Calculated properties

formula & space group & expt. & theory & remark & result \\
\hline
YAgAsBr & P$\bar{3}$m1 & - & r2SCAN+rVV10 & - & net magnetic moment 0.00 μB per atom \\
CoAl$_{3}$O$_{6}$ & P2 & - & DFT (r2SCAN) & - & volume 8.5 Å³ per atom \\
ordered Mg$_{0.5}$Zn$_{0.5}$SiN$_{2}$ & Pc & - & DFT (r2SCAN) & - & formation energy -1.17 eV per atom \\
(001) BaCaSb surface & I4/mmm & - & r2SCAN+rVV10 & - & work function 1.69 eV \\
Re3GeAs6 & I4/mmm & - & r2SCAN+rVV10 & - & shear modulus 124 GPa; Young's modulus 304 GPa \\
Hf7SnO & P3m1 & - & DFT (r2SCAN) & - & net magnetic moment 0.00 μB per atom \\
CuAu-ordered In$_{0.5}$Al$_{0.5}$As & P$\bar{4}$m2 & - & DFT (r2SCAN) & - & density 4.75 g/cm³; energy above competing phases 14 meV/atom; cohesive energy 3.42 eV/atom \\
MgPt$_{4}$In & I4/mmm & - & DFT-PBEsol & - & volume 15.8 Å³ per atom \\
(10$\bar{1}$1) Ta$_{4}$PtZn$_{2}$ surface & P6/mmm & - & DFT (r2SCAN) & - & surface energy 2.50 J/m² \\
Cu$_{11}$O$_{12}$ & C2/m & - & r2SCANh & - & calculated least direct gap 0.95 eV; density 6.07 g/cm³; energy above competing phases 41 meV/atom \\
LiVF$_{6}$ & P$\bar{3}$1c & - & r2SCAN+U+rVV10 & - & barrier to sliding 1.73 meV/Å² \\
CdCl$_{2}$·H$_{2}$O & C2/m & - & hybrid DFT (HSE06) & - & calculated band gap 1.64 eV \\
bismuth disulfide & C2/m & - & r2SCAN+rVV10 & - & density 6.29 g/cm³; energy above competing phases 11 meV/atom; cohesive energy 3.27 eV/atom \\
zinc telluride & P6$_{3}$mc & ZnTe (F-43m): formation enthalpy = -120 kJ/mol (298 K, thermochemical tables) & r2SCAN+rVV10 & - & formation energy -0.53 eV per atom \\
ordered Rb$_{0.5}$K$_{0.5}$Sc$_{9}$Zr$_{4}$O$_{2}$ & Pmm2 & - & DFT (r2SCAN) & - & bulk modulus 72 GPa \\
ZnGa$_{4}$SnSi$_{3}$O$_{15}$ & P2$_{1}$/m & - & hybrid DFT (HSE06) & - & calculated band gap 4.15 eV \\
Ta$_{9}$S$_{16}$ & P$\bar{3}$m1 & - & r2SCAN+rVV10 & - & formation energy -1.25 eV per atom \\
(100) CuGa$_{2}$AsTe$_{2}$ surface & I$\bar{4}$m2 & - & r2SCAN+rVV10 & - & surface energy 0.65 J/m² \\
Th$_{3}$N$_{3}$BrF$_{2}$ & R$\bar{3}$m & - & r2SCAN+rVV10 & - & bulk modulus 73 GPa \\
Ag$_{3}$VTe$_{4}$ & P$\bar{4}$3m & - & DD-r2SCANH with spin-orbit coupling & - & excess of the least direct gap over the band gap by DD-r2SCANH 0.23 eV \\
Rb$_{3}$Bi$_{2}$ScO$_{6}$ & P$\bar{3}$m1 & - & DFT (r2SCAN) & - & calculated band gap 3.04 eV \\
AlRhO2 & R-3m & - & DFT (r2SCAN) & - & volume 10.1 Å³ per atom \\
YCu$_{2}$InO$_{4}$ & P$\bar{3}$m1 & - & DFT (r2SCAN) & - & density 5.64 g/cm³; energy above competing phases 40 meV/atom; cohesive energy 5.15 eV/atom \\
Ba$_{5}$W$_{4}$O$_{15}$ & P$\bar{3}$m1 & - & r2SCAN+rVV10 & the magnetic order is undecided & largest atomic moment 0.05 μB; magnetisation 0.01 T; size of the spin polarisation at Fermi level 0.00 %; lead of parallel spins over the best other order 0.0 meV per magnetic atom \\